Formula & Space group & System & Method & Remark & Result & observed \\
\hline
CuILuN & P3m1 & - & GGA-PBEsol & doubtful & mean electronic dielectric constant ε$_{∞}$ 8.732 & - \\
AsFH$_{4}$ & P6$_{3}$mc & - & GGA-PBE & - & mean electronic dielectric constant ε$_{∞}$ 1.644; mean long-wavelength refractive index 1.282; n$_{e}$ − n$_{o}$ 0.084 & - \\
GaIn$_{2}$P$_{3}$ & Cm & - & GGA-PBE & doubtful & mean electronic dielectric constant ε$_{∞}$ 10.97; mean long-wavelength refractive index 3.312 & - \\
wurtzite cadmium telluride & P6$_{3}$mc & - & GGA-PBEsol & doubtful & mean electronic dielectric constant ε$_{∞}$ 8.945; mean long-wavelength refractive index 2.991 & CdTe (F-43m): refractive index 2.67 (below the gap); CdTe (sphalerite, F-43m): electronic permittivity 7.21 \\
BN & F-43m & at 3 GPa & r²SCAN & - & mean electronic dielectric constant ε$_{∞}$ 4.447; mean long-wavelength refractive index 2.109; n$_{e}$ − n$_{o}$ 0.000 & BN (hexagonal layered (hBN), P63/mmc) at ambient pressure: size of the birefringence 0.9 (single crystal, at 250 nm, optically negative, imaging spectroscopic ellipsometry); BN (zincblende, F-43m) at ambient pressure: electronic permittivity 4.5, refractive index 2.1 \\
Zr3Si3N8 & P-6 & on the lattice of Ge3Si3N8 & GGA-PBEsol & doubtful & mean electronic dielectric constant ε$_{∞}$ 6.998; mean long-wavelength refractive index 2.645 & - \\
lithium bismuthide & P6$_{3}$/mmc & - & GGA-PBEsol & doubtful & mean electronic dielectric constant ε$_{∞}$ 10.18; mean long-wavelength refractive index 3.191 & - \\
BInN$_{2}$ & R3m & - & GGA-PBEsol & doubtful & mean electronic dielectric constant ε$_{∞}$ 8.041 & - \\
zinc blende aluminum phosphide & - & +3% biaxial strain in the (111) plane, other dimensions held & GGA-PBE & - & mean electronic dielectric constant ε$_{∞}$ 8.281; mean long-wavelength refractive index 2.878; n$_{e}$ − n$_{o}$ -0.040 & unstrained AlP (F-43m): electronic permittivity 7.54; unstrained AlP (zincblende, F-43m): refractive index 3 (300 K) \\
cubic STO & Pm-3m & at 6 GPa & GGA-PBE & - & mean electronic dielectric constant ε$_{∞}$ 6.182 & SrTiO3 (cubic perovskite, Pm-3m) at ambient pressure: electronic permittivity 5.1 (single crystal, ellipsometry) \\
BaF$_{4}$Sr & P4/nmm & - & GGA-PBE & - & mean electronic dielectric constant ε$_{∞}$ 2.328; mean long-wavelength refractive index 1.526; n$_{e}$ − n$_{o}$ 0.002 & - \\
MgSiSb2 & I-42d & - & GGA-PBEsol & doubtful & mean electronic dielectric constant ε$_{∞}$ 13.39; mean long-wavelength refractive index 3.659 & - \\
cubic perovskite cesium cadmium fluoride & - & - & GGA-PBEsol & - & mean electronic dielectric constant ε$_{∞}$ 2.643; mean long-wavelength refractive index 1.626; n$_{e}$ − n$_{o}$ 0.000 & - \\
wurtzite GaN & P63mc & on the lattice of AlN & GGA-PBE & - & mean electronic dielectric constant ε$_{∞}$ 5.382; mean long-wavelength refractive index 2.320; n$_{e}$ − n$_{o}$ 0.019 & unstrained GaN (hexagonal, P63mc): refractive index 2.33 (at 1240 nm, at 1 eV); unstrained GaN (wurtzite, P63mc): electronic permittivity 5.2 (averaged over three Cartesian directions) \\
zinc blende ZnS & - & - & GGA-PBE & - & mean electronic dielectric constant ε$_{∞}$ 6.002; mean long-wavelength refractive index 2.450; n$_{e}$ − n$_{o}$ 0.000 & electronic permittivity 5.07 (zincblende), refractive index 2.35 (cubic, at 633 nm, bulk, mean index); ZnS (wurtzite, P63mc): size of the birefringence 0.02 \\
MgO$_{2}$Zn & R-3m & -2% uniaxial strain along [0001] & LDA & - & mean electronic dielectric constant ε$_{∞}$ 4.144; mean long-wavelength refractive index 2.036; n$_{e}$ − n$_{o}$ -0.051 & - \\
rutile magnesium fluoride & - & +2% biaxial strain in the (001) plane & GGA-PBEsol & - & mean electronic dielectric constant ε$_{∞}$ 2.021; mean long-wavelength refractive index 1.422; n$_{e}$ − n$_{o}$ 0.010 & unstrained MgF2 (P42/mnm): refractive index 1.35 (at 4000 nm), size of the birefringence 0.012 (single crystal, at 589.3 nm); unstrained MgF2 (rutile, P42/mnm): electronic permittivity 1.9 \\
Al$_{4}$As$_{2}$PSb & Pmm2 & +2.4% uniaxial strain along [100] & GGA-PBEsol & doubtful & mean electronic dielectric constant ε$_{∞}$ 10.21 & - \\
ClCu$_{3}$S$_{3}$Te & R3m & -2.4% biaxial strain in the (10-10) plane & GGA-PBE & doubtful & mean electronic dielectric constant ε$_{∞}$ 10.48; mean long-wavelength refractive index 3.238 & - \\
C$_{5}$Si$_{4}$Sn & I-4m2 & -0.75% biaxial strain in the (001) plane & GGA-PBE & doubtful & mean electronic dielectric constant ε$_{∞}$ 7.547; mean long-wavelength refractive index 2.747 & - \\
CdS$_{2}$Sn & R3m & +1.5% uniaxial strain along [1-100] & PBE+D3(BJ) & doubtful & mean electronic dielectric constant ε$_{∞}$ 9.254; mean long-wavelength refractive index 3.042 & - \\
zinc blende ZnTe & - & - & GGA-PBEsol & doubtful & mean electronic dielectric constant ε$_{∞}$ 9.123 & electronic permittivity 7.3 (cubic, 300 K) \\
AlBNP & P3m1 & - & GGA-PBEsol & doubtful & mean electronic dielectric constant ε$_{∞}$ 7.493; mean long-wavelength refractive index 2.737 & - \\
BaCaFeH6 & F-43m & - & GGA-PBEsol & doubtful & mean electronic dielectric constant ε$_{∞}$ 5.072 & - \\